formula, symmetry, system, experiment, functional, energy of formation [eV per atom]
2H-SnS2, P-3m1, -, "formation enthalpy = -153.6 kJ/mol, or -0.5307 eV/atom (298 K)", r2SCAN+rVV10, -0.5
gamma-Ti3O5, -, -, Ti3O5 (C2/m): formation enthalpy = -2461 kJ/mol, r2SCAN+U, -3.2
Ti3TaC4, Cmmm, -, -, r²SCAN, -1.0
Ni2InSbO6, R3, -, -, r2SCAN+U, -1.6
CrPS4, C2/m, -, -, r2SCAN+rVV10, -0.5
Y0.25Nb0.75B2, P6/mmm, random solid solution, -, r²SCAN, -0.7
SrY0.75In1.25O4, Pnma, random solid solution, -, r²SCAN, -2.7
CuAlSe0.75S1.25, I-42d, random solid solution, -, r²SCAN, -0.9
AgPdBr4, C2/c, -, -, r2SCAN+rVV10, -0.4
chalcopyrite ZnSiP2, I-42d, -, formation enthalpy = -123.9 kJ/mol, r²SCAN, -0.4
Ba2Si3O8, P21, -, "Ba2Si3O8 (P21/c): formation enthalpy = -4194 kJ/mol (298 K, calorimetry)", r²SCAN, -3.2
rock-salt ScSe, -, -, -, r²SCAN, -1.8
Ni0.75Cu2.25Pt, Pm-3m, random alloy, -, r²SCAN, -0.1
AgAu2F8, P21/c, -, -, r²SCAN, -1.2
MgBeSn2As4, I-4, -, -, r2SCAN+rVV10, -0.3
Ti5NbC5, C2/m, -, -, r²SCAN, -0.9
Sr4PdTl3, P4/mmm, -, -, r²SCAN, -0.5
AgBi6S9, C2/m, -, -, r2SCAN+rVV10, -0.4
Gd0.375Y0.625TiO3, Pnma, random solid solution, -, r2SCAN+U, -3.6
Zr4BN3, Pm-3m, -, -, r²SCAN, -1.7
ZnAl2O4 spinel, Fd-3m, -, "formation enthalpy = -2067 kJ/mol, or -3.06 eV/atom (cubic)", r²SCAN, -2.9
Th3N4, R-3m, -, formation enthalpy = -309.5 kcal/mol (298 K), r²SCAN, -1.8
Cd0.5Fe0.5Pt, P4/mmm, random solid solution, -, r²SCAN, -0.3
chalcopyrite-type CuPN2, -, -, -, r²SCAN, -0.3
15R-SiC, R3m, -, "formation enthalpy = -65.6 kJ/mol (15R, 298 K)", r²SCAN, -0.3
LaGdO3, P-3m1, random solid solution, -, r²SCAN, -3.7
Ir0.25Pd0.75Ge, Pnma, random alloy, -, r²SCAN, -0.4
Ac2GeAt2, R-3m, -, -, r2SCAN+rVV10, -1.3
BaYGa, Cmcm, -, -, r2SCAN+rVV10, -0.4
Ti3.75Zr1.25Si3, P63/mcm, random solid solution, -, r²SCAN, -0.8
cubic K2TeCl6, Fm-3m, -, -, r2SCAN+rVV10, -1.5
V4SiC2, Cmcm, -, -, r²SCAN, -0.6